Calculated properties

## HfZrS3 in C2/m
DFT-PBEsol results
formation energy: -1.70 eV per atom

## HfCrAs in P31m, Mo substitutional on Cr (Mo_Cr), 1 in 9
SOGGA results
remark: doubtful: it includes the strain energy of another functional's geometry
substitution energy: -0.15 eV

## Mn6Ge2P in P-62m
r2SCAN+rVV10 results
DOS within ~0.4 eV of EF: 0.388 states/eV per atom
spin polarization near the Fermi level: -40.37 %
highest spin magnetic moment among all atomic sites: 3.376 μ_B

## ScTa2Ga4 in I4/mmm, (101) surface, 4.2 Å film
r2SCAN-L results
DOS within ~0.2 eV of EF: 0.879 states/eV per atom

## La6CoTe2 in P31m, neutral La vacancy (14-fold site), 27-atom cell, from the pure elements
DFT-PBEsol results
formation energy: 1.91 eV

## chalcopyrite CdSnAs2 in I-42d, Y substituting for Cd, 1 in 8
DFT (LDA) results
remark: doubtful: it includes the strain energy of another functional's geometry
substitution energy: -0.94 eV

## PtPd2Ag6 (100) in C2/m, 12.7 Å film
DFT (r2SCAN) results
calculated bandgap: 0.00 eV

## Ta5NbC3 in P3m1, W substitutional on Ta (W_Ta) (site 4 of 5), 1 in 20
DFT-PBEsol results
DOS within ~0.4 eV of EF: 0.322 states/eV per atom

## ScAuZnAl (110) in F-43m, 11.4 Å film
optB88-vdW results
vacuum work function: 4.44 eV

## NiCu in C2/m, (001) surface, 17.0 Å film
vdW-DF-cx results
calculated bandgap: 0.00 eV

## LaPdGa in P-62m, (10-10) surface, 6.2 Å film
r2SCAN+rVV10+SOC results
vacuum work function: 2.44 eV

## BaCdBiF (100) in P4/nmm, 6.9 Å film
hybrid DFT (HSE06) results
valence band maximum below the vacuum level: 3.13 eV

## YScSe2O6F2 in Pm
SevenNet-0 (machine-learned potential) results
modulus of rigidity (Hill average): 22.77 GPa
E_VRH: 60.98 GPa
max. Γ phonon freq. (computed cell): 820.5 1/cm
E_mix (ref. YSeO3F and ScSeO3F, both P21/m): 17.18 meV per atom
Poisson's ratio from the Hill-averaged bulk and shear moduli: 0.339
isotropic aggregate VP: 5.034 km s⁻¹

## BaLa2Mn2O7 in I4/mmm, neutral Mn vacancy, 24-atom cell
r2SCAN+rVV10 results
DOS within ~0.4 eV of EF: 0.236 states/eV per atom
spin polarization near the Fermi level: 72.82 %
total magnetization of the cell: 9 μ_B
highest spin magnetic moment among all atomic sites: 2.662 μ_B

## BaSrPt2Sn6 in Amm2
MS-PBEl results
DOS within ~0.4 eV of EF: 0.355 states/eV per atom

## Ca2AgN in Cmcm, (001) surface, 4.9 Å film
hybrid DFT (HSE06) results
calculated bandgap: 0.00 eV

## RuIr4 in I4/m, (100) surface, 12.1 Å film
MGGAC results
DOS within ~0.2 eV of EF: 1.060 states/eV per atom

## MgSbSe2Br (010) in C2/m, 7.9 Å film
hybrid DFT (HSE06) results
calculated minimum vertical band gap: 2.491 eV

## Y3RhNi (010) in P2_1/m, 5.9 Å film
DFT (LDA) results
vacuum work function: 2.16 eV

## Pb5SSe4 (001) in I4/m, 12.1 Å film
DFT (r2SCAN) results
avg. NN distance rNN: 2.811 Å
film thickness measured between the outermost atomic centers: 9.151 Å
min. internuclear distance: 2.702 Å

## Mg9InGa2 in P4/mmm, Si substitutional on Ga (Si_Ga), 1 in 8
DFT-PBEsol results
substitution energy: 0.37 eV

## Ni3In in P6_3/mmc, Ag substitutional on Ni (Ag_Ni), 8.33% Ag
DFT-PBEsol results
remark: doubtful
total magnetization of the cell: 0.614 μ_B

## SrPdF6 in R-3m, (11-20) surface, 7.3 Å film
DFT-PBEsol results
E_vac − E_CBM: 6.45 eV

## Rb3NaMo2O8 in P-3m1, W substituting for Mo, 1 in 6
hybrid DFT (HSE06) results
calculated largest energy gap near the Fermi level: 6.138 eV
calculated E_LUMO − E_HOMO: 6.138 eV
observed: undoped Rb3NaMo2O8 (P-3m1): optical gap = 4.84 eV (UV-vis-NIR diffuse reflectance edge)

## RuCo2CuAl4 in C2/m, Ir substitutional on Co (Ir_Co), 1 in 8
AM05 results
remark: doubtful: it includes the strain energy of another functional's geometry
substitution energy: -0.53 eV

## Ca2CuFeO3S in P4/nmm
DFT-PBEsol results
remark: doubtful: a reported test of magnetic order or of stability may not show what is said of it
total magnetic moment per atom: 0.48 μB per atom

## SrRh2Ga2 (100) in I4/mmm, 8.6 Å film
DFT-PBEsol results
vacuum work function: 3.75 eV

## Ca4As2ClI in C2/m
DFT-PBEsol results
remark: doubtful: it relaxed to a cell whose proportions differ from the given one's by over 8%
calculated bandgap: 1.30 eV

## Ca2Cu4GaSi3 in P-4m2, neutral Si vacancy defect (v_Si) (4-fold site), 30-atom cell, from the pure elements
DFT-PBEsol results
remark: doubtful
formation energy: 1.83 eV

## Al6P3As2Sb in Cm
r2SCAN+SOC results
calculated largest energy gap near the Fermi level: 1.103 eV
calculated E_LUMO − E_HOMO: 1.103 eV

## GaAl4As5 in I-4m2
vdW-DF3-opt2 results
hole effective mass (harmonic mean over directions): 0.198 m0

## Hf6Ir5Rh in P-1, neutral Hf interstitial, 24-atom cell
optB88-vdW results
DOS within ~0.4 eV of EF: 0.517 states/eV per atom